MoPd4Ag (Pmmm), -1.2% biaxial strain in the (010) plane by r²SCAN -> lattice constant a 2.732 Å, lattice constant b 4.054 Å, lattice constant c 8.200 Å, density 11.51 g/cm³, mean distance to the nearest neighbour 2.661 Å, shortest distance from Mo to its first shell of neighbours 2.646 Å
CeCoGeH (P4/nmm), -1.6% (110) biaxial strain by r²SCAN -> lattice constant a 3.956 Å, lattice constant c 7.307 Å, density 7.920 g/cm³, mean distance to the nearest neighbour 2.350 Å, shortest distance from Co to its first shell of neighbours 2.342 Å, longest distance from Co to its first shell of neighbours 2.342 Å [lab value: unstrained CeCoGeH (P4/nmm): a = 4.04, c = 7.735 Å]
Mn-Co-Tl compound MnCo$_{5}$Tl$_{6}$ (Cmmm) by PBEsol -> lattice constant a 4.452 Å, lattice constant b 13.62 Å, lattice constant c 6.411 Å, density 13.46 g/cm³, mean distance to the nearest neighbour 2.712 Å, shortest distance from Co to its first shell of neighbours 2.669 Å
C$_{30}$H$_{12}$O$_{4}$ (P$\bar{1}$) by HSE06+D3 -> lattice constant a 9.085 Å, lattice constant b 9.343 Å, lattice constant c 11.97 Å, density 1.615 g/cm³, mean distance to the nearest neighbour 1.212 Å, shortest distance from H to its first shell of neighbours 1.076 Å [lab value: a = 9.009, b = 9.437, c = 12.056 Å (single crystal, 298 K, synchrotron single-crystal X-ray diffraction, on the paper's own axes)]
C13H16Ru (P-1), at 8 GPa by r²SCAN+D3(BJ) -> lattice constant a 7.050 Å, lattice constant b 7.554 Å, lattice constant c 7.875 Å, density 2.325 g/cm³, mean distance to the nearest neighbour 1.124 Å, shortest distance from Ru to its first shell of neighbours 2.090 Å [lab value: C13H16Ru (P-1): a = 7.669, b = 8.274, c = 8.549 Å (single crystal, 100 K, single-crystal X-ray diffraction, on the paper's own axes)]
platinum nickel arsenide (Pt$_{5}$NiAs) (P4/mmm) by r²SCAN -> lattice constant a 3.884 Å, lattice constant c 7.180 Å, density 17.00 g/cm³, mean distance to the nearest neighbour 2.601 Å
Pt-Fe-Ni compound PtFe$_{6}$Ni$_{7}$ (P4/mmm) by r²SCAN -> lattice constant a 2.549 Å, lattice constant c 24.79 Å, density 9.701 g/cm³, mean distance to the nearest neighbour 2.509 Å, shortest distance from Fe to its first shell of neighbours 2.504 Å, longest distance from Fe to its first shell of neighbours 2.549 Å
HgBrI (Cmc2$_{1}$), under an applied pressure of 4 GPa by rev-vdW-DF2 -> lattice constant a 4.059 Å, lattice constant b 7.030 Å, lattice constant c 12.25 Å, density 7.740 g/cm³, mean distance to the nearest neighbour 2.878 Å
C4H10O (P1) by rVV10 (remark: doubtful) -> lattice constant a 4.988 Å, lattice constant b 5.442 Å, lattice constant c 8.727 Å [lab value: a = 5.101, b = 5.531, c = 9.032 Å (110 K, powder X-ray diffraction, on the paper's own axes)]
NaRhF6 (R-3) by r²SCAN -> lattice constant a 5.089 Å, density 3.635 g/cm³, mean distance to the nearest neighbour 1.921 Å [lab value: a = 5.24, c = 14.62 Å (powder XRD)]
yttrium uranium oxide (YUO$_{4}$) (I4$_{1}$/amd) by PBEsol -> lattice constant a 5.297 Å, lattice constant c 10.56 Å, density 8.760 g/cm³, mean distance to the nearest neighbour 2.269 Å
Mn-Fe-Pd-Ni compound MnFe$_{3}$Pd$_{3}$Ni (Pmm2), under an applied pressure of 4 GPa by r²SCAN -> lattice constant a 2.702 Å, lattice constant b 3.616 Å, lattice constant c 10.75 Å, density 9.495 g/cm³, mean distance to the nearest neighbour 2.597 Å, shortest distance from Fe to its first shell of neighbours 2.549 Å
potassium lutetium manganese oxide (K$_{3}$LuMn$_{2}$O$_{7}$) (P6$_{3}$/mmc) by PBE+U -> lattice constant a 5.922 Å, lattice constant c 15.12 Å
cobalt palladium nickel silicide (CoPd$_{2}$NiSi$_{4}$) (Pm), -1% (001) biaxial strain by r²SCAN -> lattice constant a 7.904 Å, lattice constant b 3.292 Å, lattice constant c 8.081 Å, density 7.025 g/cm³, mean distance to the nearest neighbour 2.319 Å, shortest distance from Ni to its first shell of neighbours 2.284 Å
CoNi4Si10 (C2/m), -3% uniaxial strain along [001] by r²SCAN -> lattice constant a 12.53 Å, lattice constant b 3.821 Å, lattice constant c 8.990 Å, density 5.060 g/cm³, mean distance to the nearest neighbour 2.273 Å, shortest distance from Ni to its first shell of neighbours 2.269 Å
Be2Mg3Se2Te3 (R3m), -1% biaxial strain in the (0001) plane by HSE06 -> lattice constant a 4.119 Å, lattice constant c 52.74 Å, density 4.061 g/cm³, mean distance to the nearest neighbour 2.498 Å, shortest distance from Te to its first shell of neighbours 2.415 Å, longest distance from Te to its first shell of neighbours 2.786 Å
W-Pt compound WPt$_{5}$ (P4/mmm), under an applied pressure of 16 GPa by r²SCAN -> lattice constant a 2.716 Å, lattice constant c 11.88 Å, density 21.96 g/cm³, mean distance to the nearest neighbour 2.713 Å, shortest distance from Pt to its first shell of neighbours 2.710 Å, longest distance from Pt to its first shell of neighbours 2.811 Å
Fe$_{4}$Si$_{3}$Ge$_{3}$ (C222) by r²SCAN -> lattice constant a 7.603 Å, lattice constant b 7.640 Å, lattice constant c 8.633 Å, density 6.961 g/cm³, mean distance to the nearest neighbour 2.255 Å, shortest distance from Fe to its first shell of neighbours 2.231 Å
Sn$_{2}$TeS$_{6}$ (P$\bar{3}$1m) by r²SCAN+D3(BJ) -> lattice constant a 6.420 Å, lattice constant c 5.963 Å, density 4.349 g/cm³, mean distance to the nearest neighbour 2.584 Å
Os2Fe4GaSn (Amm2), -1.2% biaxial strain in the (010) plane by PBEsol -> lattice constant a 4.225 Å, lattice constant b 5.413 Å, lattice constant c 9.220 Å, density 12.48 g/cm³, mean distance to the nearest neighbour 2.527 Å, shortest distance from Os to its first shell of neighbours 2.554 Å
Pb$_{3}$Hg$_{2}$S$_{2}$Te$_{3}$ (Cm), +1.6% strain applied along the [010] axis by PBEsol -> lattice constant a 14.84 Å, lattice constant b 4.373 Å, lattice constant c 10.26 Å, density 8.559 g/cm³, mean distance to the nearest neighbour 2.832 Å, shortest distance from Te to its first shell of neighbours 2.750 Å
scandium aluminum nitride (Sc$_{9}$Al$_{3}$N$_{2}$) (P$\bar{3}$m1), under an applied pressure of 16 GPa by r²SCAN -> lattice constant a 5.985 Å, lattice constant c 7.337 Å, density 3.747 g/cm³, mean distance to the nearest neighbour 2.300 Å, shortest distance from Al to its first shell of neighbours 2.986 Å, longest distance from Al to its first shell of neighbours 3.001 Å
barium gallium germanide (Ba$_{3}$Ga$_{2}$Ge$_{2}$) (Immm) by r²SCAN -> lattice constant a 4.336 Å, lattice constant b 5.086 Å, lattice constant c 19.80 Å, density 5.300 g/cm³, mean distance to the nearest neighbour 2.947 Å
sodium lead cobalt hydride (NaPbCoH$_{6}$) (F$\bar{4}$3m) by r²SCAN -> lattice constant a 7.200 Å, density 5.254 g/cm³, mean distance to the nearest neighbour 1.767 Å